SevenNet-l3i5 (machine-learned potential) gives InGaO3 (R32) a volume of 11.6 A^3/atom. As measured, InGaO3 (P63/mmc) has a volume of 11.42 Å³/atom (diffraction).
r2SCAN+rVV10 predicts that Pb2BiNbO6 (Amm2) has a calculated VBM–CBM gap of 1.85 eV.
Stillinger-Weber (force field) gives a sheet of W2Mo2S7Se (+1% biaxial strain in its plane) a strain-induced change in total energy of 2.507 meV/atom and a mean normal membrane stress (tension positive) of 1.371 N/m.
DFT-r2SCAN predicts that K2TeOF4 (Cmcm) (under 1.5 GPa) has a calculated smallest direct gap of 5.388 eV.
DFT-r2SCAN gives Cr2Sb2Fe2O9 (P21/c) a maximum local spin moment of 3.970 μ_B.
DFT-r2SCAN gives MgZnO2 (R-3m) (-2.25% uniaxial strain along [0001], other dimensions held) a low-frequency dielectric constant of 14.2.
DFT-PBE gives Ag5PS4Cl2 (Amm2) an electron effective mass m* of 0.23 m_e.
LAK gives antifluorite Mg2Sn (Fm-3m) a calculated VBM–CBM gap of 0.00 eV. When Mg2Sn (Fm-3m) is measured, the band gap is 0.21 eV (antifluorite, 298 K).
DFT-PBE predicts that Ti3SnS8 (P-4m2) has a lattice parameter a of 4.250 Å, a c-axis lattice parameter of 12.94 Å, a density of 3.685 g/cc, an average nearest-neighbor distance of 2.432 Å, a smallest first-neighbour distance of sulfur of 2.379 Å and a longest center-to-vertex distance in the S coordination polyhedron of 2.534 Å.
MACE-MPA-0 (machine-learned potential) predicts that CrTi2VC4 (C2/m) ((100)-plane biaxial strain: -1.6%) has a strain-induced change in total energy of 8.468 meV/atom and an average in-plane normal stress (+ tensile, − compressive) of -9.442 GPa.
DFT-PBEsol predicts that Lu4Ti3O12 (R-3) (at 4 GPa) has a volume of 10.7 A^3/atom.
DFT-r2SCAN gives TaNbWC3 (P3m1) (-0.75% [0001] uniaxial strain) a strain-induced change in total energy of 0.779 meV/atom and an axial stress under uniaxial loading (tensile positive) of -3.221 GPa.
PBE+D3(BJ) gives BiSb3SeTe5 (R3m) (-2% biaxial strain in the (0001) plane) a volume of 30.5 A^3/atom.
DFT-PBEsol gives DyLaNi2C4 (Amm2) (+2.4% biaxial strain in the (001) plane, other dimensions held) an average nearest-neighbor distance of 1.853 Å, a smallest first-neighbour distance of nickel of 1.963 Å and a longest center-to-vertex distance in the Ni coordination polyhedron of 2.001 Å.
vdW-DF-cx predicts that BiInO2Se (I4mm) has a formation enthalpy of -1.05 eV/atom.
DFT (LDA) predicts that Pb3HfTi2O9 (Cmmm) has a density of 9.283 g/cc, an average nearest-neighbor distance of 2.076 Å, a lattice parameter a of 5.586 Å, a lattice constant b of 16.75 Å, a c-axis lattice parameter of 3.975 Å and a mean bond length between the Hf site and its 6 nearest neighbours of 2.030 Å.
DFT-PBE predicts that Co3NiSi8 (C2/m) (-1% [100] uniaxial strain) has a lattice parameter a of 12.48 Å, a lattice constant b of 3.800 Å, a c-axis lattice parameter of 6.592 Å, a density of 4.960 g/cc, an average nearest-neighbor distance of 2.307 Å and a smallest first-neighbour distance of silicon of 2.295 Å.
DFT-PBEsol gives MnP-type IrSi (Pnma) a N(E) within ~0.4 eV of E_F of 0.396 states/eV per atom.
DFT (LDA) predicts that a free-standing 2D crystal of MoSSe has a VBM depth below vacuum of 5.83 eV.
rSCAN gives NbPI (P-6m2) (remark: doubtful: it includes the strain energy of another functional's geometry) a formation enthalpy of -0.29 eV/atom.
LAK gives ordered In0.75Ga0.25P (Amm2) (C2 site ordering) (remark: doubtful: it includes the strain energy of another functional's geometry) a formation enthalpy of -0.46 eV/atom.
DFT-PBE predicts that Rb4PtPdF12 (R-3m) (under 6 GPa) (remark: doubtful) has a harmonic average of the effective mass of holes over crystal directions of 8.890 m_e.
DFT-r2SCAN gives CdZn2S3 (P3m1) (-1.2% [1-100] uniaxial strain) a mean transverse normal strain of 0.376 %.
PET-OMat-S (machine-learned potential) predicts that WCrN (P4/nmm) (-1% [110] uniaxial strain) has a strain-induced change in total energy of 2.200 meV/atom and an axial stress under uniaxial loading (tensile positive) of -6.712 GPa.